Simulation summary

Calculations on a neutral missing Li atom in rhombohedral LiFeO3 (space group #148) (cell size N_atoms = 40) with r2SCAN yield an average outward relaxation of the first-neighbor shell around the defect of 0.044 Å and a maximum host-atom displacement Δr_max of 0.105 Å.
With r2SCAN, we obtain for an orthorhombic sodium monophosphide(001) slab (space group #19) (15.1 Å thin film) a CBM depth below vacuum of 1.19 eV.
Calculations on rhombohedral Ba2LaRuO6 (space group #148) with AM05 (remark: not the ground state) yield a largest local spin magnetic moment μ_spin of 1.867 μ_B. In the lab, Ba2LaRuO6 (P-1) shows an ordered moment of 1.96 μB (powder, for Ru, neutron diffraction).
With r2SCAN+D4, we obtain for monoclinic Cu5AgO2 (space group #8) (remark: doubtful: it includes the strain energy of another functional's geometry) an E_f of -0.23 eV atom⁻¹.